Simulation summary

compound; symmetry; system; method; remark; calculated min. direct gap [eV]; experiment
ordered W0.5Mo0.5O3; No. 85; -1.2% biaxial strain in the (001) plane; DFT-PBEsol; -; 0.904; -
A-La2O3; -; -; revTPSS; -; 4.017; La2O3 (C-form, Ia-3): optical gap 5.6 eV (film, onset of strong absorption, UV absorption edge)
MoTe2; -; sheet, +1% biaxial strain in its plane; DFT (r2SCAN); -; 1.047; -
In4Te2SeS; P3m1; -1.5% biaxial strain in the (0001) plane; DFT (LDA); doubtful: the gap is so narrow that the bands may be crossed or inverted; 0.127; -
RbNaO8Br2; R3m; -; PBE0@PBE; -; 5.058; -
Ruddlesden-Popper Sr2TiO4; -; -1% biaxial strain in the (110) plane; LAK; -; 2.797; -
ordered Mg0.4Hg0.6S0.8Se0.2; No. 160; -; DFT-PBE; -; 0.315; -
In5BN6; No. 157; -; DFT (r2SCAN); -; 0.423; -
Zr3GeO8; No. 121; -1.6% biaxial strain in the (001) plane; HSE06@PBE; -; 6.343; -
Li2AuCl3; No. 164; -; HSEsol; -; 3.267; -
beta-cristobalite SiO2; No. 227; -; GW (G0W0 from PBE); -; 8.520; SiO2 (P42/mnm): optical gap 8.75 eV (single crystal, 290 K, optical absorption threshold)
ordered InSe0.5S0.5; No. 187; +2% biaxial strain in the (0001) plane; GW (G0W0 from PBE); -; 0.731; -